Computed values

Calculations on KTl2TaO4 (space group Cm) with PBEsol yield an atomic volume of 21.0 Å³/atom.

Calculations on SrZn2 (space group P6/mmm) with r2SCAN yield an atomic volume of 25.0 Å³/atom. When SrZn2 (Imma) is measured, the volume is 24.28 Å³/atom (diffraction).

With MACE-MPA-0 (machine-learned potential), we obtain for GeSb3 (space group R-3m) an atomic volume of 30.0 Å³/atom.

With r2SCAN, we obtain for Cu3PS4 (space group Pmn21) (-1% biaxial strain in the (010) plane) an atomic volume of 16.9 Å³/atom. Measurements on unstrained Cu3PS4 (Pmn21) find a volume of 17.52 Å³/atom (diffraction).

With r2SCAN, we obtain for CsNaPbF6 (space group P312) an atomic volume of 21.4 Å³/atom.

Calculations on Cd3BeSeTe3 (space group R3m) with r²SCAN+D3(BJ) yield an atomic volume of 29.8 Å³/atom.

With HSE06, we obtain for BaIn2PbCl6 (space group R3) an atomic volume of 36.6 Å³/atom.

Calculations on InB4N3P2 (space group Imm2) with MS0 yield an atomic volume of 10.1 Å³/atom.